| formula | space group | case | method | remark | result | measured |
|---|---|---|---|---|---|---|
| Lu4C2SbAs | P-6m2, no. 187 | - | PET-OMat-S (machine-learned potential) | - | lowest Γ-point phonon frequency excluding acoustic modes (imaginary reported as negative) 42.59 1/cm | - |
| MgCdZnS3 | P3m1, no. 156 | (0001) plane strained biaxially by -3.6% | r²SCAN | - | calculated energy gap 2.19 eV | - |
| MoNi4 | I4/m | +3% biaxial strain in the (001) plane | HSE06 | - | calculated energy gap 0.00 eV | unstrained MoNi4 (I4/m): band gap = 0 eV (metallic, no gap) |
| Ni2VPO7 | Cm | - | HSE06 | - | ΔEf -2.08 eV per atom | - |
| K2TiF4Cl2 | C2/m, no. 12 | - | PBEsol | doubtful | hole effective mass (harmonic mean over directions) 5.521 m_0 | - |
| tungsten dioxydichloride (WO2Cl2) | Pmc21, no. 26 | (100) plane strained biaxially by -2% | r2SCAN+rVV10 | - | average volume per atom 22.7 A^3/atom | - |
| Sc2SeP | R-3m | - | SOGGA | - | density of states N(E) averaged over approximately EF ± 0.2 eV 0.372 states/eV per atom; ⟨vF⟩ 5.860 10⁵ m/s | - |
| ordered W0.5Mo0.5 | C2/m, no. 12 | - | MACE-MPA-0 (machine-learned potential) | - | average volume per atom 15.9 A^3/atom | - |
| CrCu3 | Pm-3m, no. 221 | - | PBEsol | not the ground state; without LO-TO splitting | highest-frequency Γ mode without LO–TO splitting 264 1/cm | - |
| MgCdSSe | R3m, no. 160 | (0001) plane strained biaxially by -0.75% | PBEsol+D3 | - | calculated Eg (direct) 1.343 eV | - |
| LiYTe2 | I41/amd | - | HSE06 | - | ρ_calc 5.077 g/cc; average nearest-neighbor distance 3.049 Å; a-axis length 6.098 Å; c 12.35 Å; average distance from the Te site to its 6 nearest neighbors 3.062 Å | - |
| Zr2PbGeS6Se2 | Cm, no. 8 | - | rVV10 | - | average volume per atom 24.3 A^3/atom | - |